Simulation summary

crystal & space group & system & theory & remark & result & lab value \\
\hline
Zr4Ge3Si4P & Amm2 & - & r2SCAN & - & calculated bandgap 0.00 eV & - \\
wurtzstannite SnZnCu2S4 & - & - & HSE06 & - & V/N 20.2 Å3/atom & SnZnCu2S4 (I-4): volume = 20.02 Å³/atom (293 K, diffraction) \\
MnFe3Co2Si2 & R3m & - & r2SCAN & - & bulk elastic modulus 241 GPa & - \\
Mg27Te17Se6S4 & F-43m & - & r2SCAN+rVV10 & - & V/N 29.9 Å3/atom & - \\
Ti3W3Be4Si2 (titanium tungsten beryllium silicide) & Amm2 & (302)-oriented surface & r2SCAN & - & surface energy 3.00 J/m2 & - \\
Sn15ThSrBa15O48 & P1 & - & B3LYP & - & V/N 14.7 Å3/atom & - \\
MnGa & R-3m & - & r2SCAN & - & E_f -0.17 eV per atom & - \\
Li2TeF6 & P-31m & - & r2SCAN & - & shear modulus μ 35 GPa; modulus of elasticity in tension 88 GPa & - \\
Tl2LaCl5 (thallium lanthanum chloride) & Pnma & V_{Cl} (q = 0) center, Cl-rich & r2SCAN+rVV10 & - & ΔEf 4.15 eV & - \\
Na2LaInPb4 intermetallic & I4/mmm & - & r2SCAN+rVV10 & - & bulk elastic modulus 37 GPa & - \\
Ni11Mn3O16 (nickel manganese oxide) & C2/m & - & r2SCAN+U & - & total magnetic moment per atom 0.10 Bohr magnetons per atom & - \\
Be4N2HF & I-42m & - & r2SCAN+rVV10 & - & E_f -1.28 eV per atom & - \\
CrB-type ScSi & Cmcm & - & PBEsol & - & shear modulus μ 74 GPa; modulus of elasticity in tension 182 GPa & - \\
MoW2Se3S3 & Cmc2_1 & - & r2SCAN+rVV10 & - & bulk elastic modulus 56 GPa & - \\
Cu2Ti3O8 (copper titanium oxide) & C2/m & (100)-oriented surface & r2SCAN+U+rVV10 & - & ionization energy 7.03 eV & - \\
TaGa2 & Cmcm & (010) surface & r2SCAN & - & surface energy 1.62 J/m2 & - \\
Cu3ZnInSnO6 & P6322 & - & r2SCAN & no self-trapped carrier was found & energy gain on self-trapping of an excess electron 0.00 eV & - \\
Ti2LiSiO2 & P6_3/mmc & (10-10)-oriented surface & r2SCAN & - & surface energy 1.22 J/m2 & - \\
YI2 (yttrium iodide) & P-3m1 & - & r2SCAN+rVV10 & - & E_f -1.42 eV per atom & - \\
GaSmSrBaS5 & Ima2 & - & r2SCAN & 4f moments left out & total magnetic moment per atom 0.00 Bohr magnetons per atom & - \\
Pt2FeAl intermetallic & Pmmn & (001)-oriented surface & r2SCAN & - & r²SCAN adsorption energy of O -0.13 eV; r²SCAN adsorption energy of C 3.28 eV; difference in adsorption energies (C minus O) at the r²SCAN level 3.41 eV & - \\
Zn2As2O7 & C2/c & - & HSE06 & - & calculated smallest direct band-gap energy Eg,dir 4.32 eV; bandgap calculated with spin–orbit coupling (SOC) 4.20 eV & - \\
YbPtGaAl intermetallic & Pnma & - & r2SCAN & - & E_f -0.97 eV per atom & - \\
Re3RuO (rhenium ruthenium oxide) & P-3m1 & - & r2SCAN & - & E_f -0.51 eV per atom & - \\